DFT results

Bi3Te2S in P-3m1 / r2SCAN+rVV10 / B_0: 33 GPa
NbLiF6 in R-3, No. 148, (01-12) face / HSE06, as a correction to r2SCAN+rVV10 / ionisation potential at the HSE06 level: 12.06 eV / HSE06 electron affinity of the most stable surface: 4.45 eV
FeMnCaGe2 in P4/nmm, No. 129 / DFT-r2SCAN / largest site-resolved magnetic moment: 3.65 μB / μ_0M: 0.00 T / magnitude of the spin polarisation P at the Fermi energy: 0.00 % / ferromagnetic stabilization energy relative to the lowest competing magnetic order: -109 meV per magnetic atom
Ir3Si5 in P2_1/c, No. 14, Ne in an interstitial position (Ne_i) / the study of a defect (r2SCAN, against HSE06's band edges) / energy of formation of the defect with the Fermi energy at the gap centre, in the growth limit that favours it: 4.41 eV / midgap interstitial formation energy E_form relative to the elemental phase: 4.41 eV
KHoTe2 in R-3m / r2SCAN+rVV10 / minimum site-exchange energy of two unlike atoms: 2.48 eV
Pd3Ir2 in R-3m, No. 166 / DFT-r2SCAN / crystal density: 16.03 g cm⁻³ / decomposition energy ΔE_d (compound minus competing phases): 31 meV/atom / cohesive energy E_c: 5.28 eV per atom / electronic density of states at the Fermi level N(E_F): 1.26 per eV per atom
Sn2Te2Se in Pnma, No. 62 / HSEsol / calculated energy band gap: 0.12 eV
Ag3Pd2Li in Cmmm, No. 65 / DFT-r2SCAN / heat of formation: -0.17 eV per atom
BaPd(NO2)4·H2O in P2_1/c, No. 14 / DFT-r2SCAN / crystal density: 3.37 g cm⁻³ / decomposition energy ΔE_d (compound minus competing phases): 90 meV/atom / cohesive energy E_c: 4.08 eV per atom
Hf2CN in R-3m, No. 166, Cl in an interstitial position (Cl_i) / DFT-r2SCAN (remark: with one N atom pushed out of its site, with the framework broken) / Cl binding energy (one added atom): -6.17 eV
ZnCs3Br5 in I4/mcm, No. 140, (101) face / r2SCAN+rVV10 / γ_surf: 0.24 J/m²
WCaO4 in I4_1/a, No. 88 / DFT-r2SCAN / stabilisation energy of the self-trapped hole relative to the delocalised hole: 0.45 eV / self-trapped hole level depth: 1.65 eV
Cu2Tl2GeTe4 in Ibam, No. 72, (110) face / DFT-r2SCAN / IP: 4.64 eV
RuInSr2O6 in C2/m, No. 12, (20-1) face / DFT-r2SCAN / γ_surf: 1.55 J/m²
Y2PbTe4 in Pnma, No. 62 / r2SCAN+rVV10 / crystal density: 6.20 g cm⁻³ / cohesive energy E_c: 4.40 eV per atom
ZnCa2N in Cmcm, No. 63 / DFT-r2SCAN / heat of formation: -0.67 eV per atom
RhNi3Si2 in Pmc2_1, No. 26 / DFT-r2SCAN / Wulff shape elongation: 1 / ECS flatness: 1.05 / relative area of the most exposed facet family in the Wulff construction: 30 % / mean specific surface energy of the Wulff polyhedron: 2.13 J/m² / E_form (5 nm NP): -0.437 eV per atom / equilibrium morphology sphericity: 0.96
GeTe2 in I-42d, No. 122 / r2SCAN+rVV10 / average volume per atom: 33.8 Å3/atom
Bi2AgPm in P4/nmm, No. 129 / DFT-r2SCAN (remark: −0.82 eV on another face) / ΔE_O* (r2SCAN): -0.369 eV
PtFeZr4 in I422, No. 97 / DFT-r2SCAN / surface energy of the most stable facet and termination: 1.81 J/m²
AlAg8As7Se16 in P-1, No. 2, spin-paired calculation / r2SCANh / average volume per atom: 22.6 Å3/atom
TmCsSiS4 in P2_12_12_1, No. 19 / DFT-HSE06 (remark: 4f levels left out) / calculated energy band gap: 4.05 eV
NiCo7Si16 in Fm-3m, No. 225, B in an interstitial position (B_i) / DFT-r2SCAN (remark: with one Co atom pushed out of its site, with the framework broken) / B binding energy (one added atom): -1.69 eV
MoLa6O12 in R-3, No. 148 / r2SCAN+U / shear modulus μ: 54 GPa / Young's modulus E: 142 GPa
BiErBa2O6 in C2/m, No. 12, Rh incorporated on the Bi sublattice (Rh_Bi) / the study of a defect (r2SCAN, against HSE06's band edges) / energy of formation of the defect with the Fermi energy at the gap centre, in the growth limit that favours it: 0.40 eV
ordered ZnTe0.5Se0.5 in R3m, No. 160 / DFT-r2SCAN / heat of formation: -0.68 eV per atom
Ge2SeS in Pmc21, start: r²SCAN / GW (G₀W₀@r2SCAN) / calculated energy band gap: 1.71 eV [lab value: Ge2SeS (alloy, Pnma): band gap = 1.38 eV (polarised absorption and photoreflectance)]
BeGeN2 in C222, No. 21 / DFT-r2SCAN / shear modulus μ: 156 GPa / Young's modulus E: 375 GPa
rock salt HfC in Fm-3m, No. 225 / r2SCAN+rVV10 / crystal density: 12.74 g cm⁻³ / decomposition energy ΔE_d (compound minus competing phases): -85 meV/atom / cohesive energy E_c: 8.32 eV per atom / electronic density of states at the Fermi level N(E_F): 0.12 per eV per atom [lab value: density = 12.7 g/cm³ (ceramic, 298 K), cohesive energy = 7.825 eV per atom (B1)]
fct PtFe, (201) face / DFT-r2SCAN / γ_surf: 2.16 J/m²
V2InO6 in C2/m, No. 12, (201) face / DFT-r2SCAN / γ_surf: 0.79 J/m²
rhombohedral Bi2Te3 in R-3m, No. 166 / r2SCAN+U+rVV10 / interlayer sliding barrier: 2.91 meV/Å^2